1. alpha-quartz GeO2, -1.5% biaxial strain in the (0001) plane: DFT-PBEsol calculated lowest direct bandgap 3.422 eV [experiment: unstrained GeO2 (hexagonal, quartz type, P3121): band gap = 6.6 eV]
2. In2GaNSb2 (P3m1): DFT-r2SCAN (remark: without LO-TO splitting) highest Γ-point phonon frequency 541 cm-1
3. Ta4Ni3 (P6/mmm): EAM (force field) polycrystalline shear modulus in the Voigt-Reuss-Hill approximation 39.93 GPa, aggregate Young's modulus Y (VRH) 109.8 GPa, elastic stiffness constant C11 239.8 GPa, elastic stiffness constant C12 120.9 GPa, elastic stiffness constant C13 76.23 GPa, elastic stiffness constant C33 292.2 GPa
4. niobium rhodium antimonide (NbRhSb) (F-43m): DFT (LDA) atomic volume 19.0 Å^3/atom
5. strontium hafnium phosphide (SrHfP2) (R-3m): DFT-HSE06 calculated electronic band gap 0.00 eV
6. Tl2CdSnTe3Se (Cm): WC (remark: doubtful: it includes the strain energy of another functional's geometry) formation energy per atom -0.23 eV per atom
7. gupeiite (Fe3Si): rMS-RPBEl electronic DOS in a window of about ±0.2 eV centered on the Fermi energy 0.717 states/eV per atom, average Fermi velocity 2.703 10⁵ m/s, electron spin polarization in an energy window around EF -11.39 %, maximum local spin moment 2.571 μ_B [experiment: ordered moment = 2.4 μB (for Fe)]
8. Zn3CdSSe2Te (Cm): DFT-HSE06 atomic volume 25.1 Å^3/atom